r2SCAN+rVV10 gives NaTe2Tl (space group I-42d) a bulk modulus of 18 GPa. GW (G0W0@r2SCAN) gives Ba2NbO6Pr (space group R-3) (remark: 4f levels left out) a theoretical band gap of 5.06 eV. r²SCAN predicts that potassium azide (KN3) (space group C2/m) has an atomic volume of 16.7 Å³/atom. Measurements on KN3 (I4/mcm) find a volume of 16.62 Å³/atom (diffraction). HSE06 predicts that CsCl-type RbI (space group Pm-3m) has a theoretical Eg (direct) of 4.83 eV. When RbI (rocksalt, Fm-3m) is measured, the band gap is 6.1 eV. r2SCAN+U gives MnVO4 (space group Imma) a theoretical Eg (direct) of 1.76 eV. r²SCAN gives BaCoS2 (space group Pmmn) an E_form of -1.41 eV per atom. HSEsol predicts that BaPb2Cl6 (space group Pnma) has a theoretical band gap of 4.87 eV. r²SCAN gives MnO6RuY2 (space group P21/c) a total magnetic moment per atom of 0.30 μ_B/atom. r²SCAN gives N4Sr2Zn2Zr (space group R-3m) an E_form of -0.92 eV per atom. HSE06 predicts that Ag2SnTe3 (space group C2/m) has a theoretical band gap of 0.00 eV. In the lab, Ag2SnTe3 (phase not stated) shows a band gap of 0.08 eV (thermal gap, transport). RPBE against the same mixture predicts that Ag3Se8Sn2Y3 (space group R-3m) (compare: mixture) has a RPBE formation energy with respect to the mixture of competing phases of 46 meV atom⁻¹. PBE predicts that Pu3Ru (space group Pnma) has an atomic volume of 24.9 Å³/atom. r²SCAN predicts that KFeS2 (space group C2) has an E_form of -0.92 eV per atom. HSE06 gives Cr3S4Se2V (space group Imm2) an Eg^HSE06 of 0.96 eV. PBE predicts that moncheite (platinum ditelluride) has a total magnetic moment per atom of 0.00 μ_B/atom. r²SCAN predicts that B2BaF4O2 (space group P21/c) has a volumetric mass density of 3.42 g/cm3, an E_hull (compound itself excluded from the hull) of 54 meV atom⁻¹ and a cohesive energy of 5.90 eV per atom. r2SCAN+rVV10 gives SiTaTe (space group P4/nmm) an E_hull (compound itself excluded from the hull) of 57 meV atom⁻¹ and a Fermi-level density of states of 0.39 per eV per atom. r²SCAN gives Ga2Ir2Sr (space group I4/mmm) an E_form of -0.58 eV per atom. r2SCAN+U gives O11Ti2V7 (space group P1) an atomic volume of 10.4 Å³/atom. r2SCAN+rVV10 predicts that CdCl4O2V2 (space group P21/c) has a volumetric mass density of 3.66 g/cm3, an E_hull (compound itself excluded from the hull) of 7 meV atom⁻¹ and a cohesive energy of 4.44 eV per atom. PBE predicts that Ba2InTe5Y (space group Cmc21) has a volumetric mass density of 5.52 g/cm3, an E_hull (compound itself excluded from the hull) of 0 meV atom⁻¹ and a cohesive energy of 3.81 eV per atom. r2SCAN+rVV10 gives BIN2Sr2 (space group P63/mmc) a total magnetic moment per atom of 0.00 μ_B/atom. r²SCAN gives Au2P5 (space group C2/m) a volumetric mass density of 6.61 g/cm3, an E_hull (compound itself excluded from the hull) of 1 meV atom⁻¹ and a cohesive energy of 3.52 eV per atom. r²SCAN predicts that Fe5LiS8 (space group P-42m) has a volumetric mass density of 3.08 g/cm3 and a cohesive energy of 4.06 eV per atom.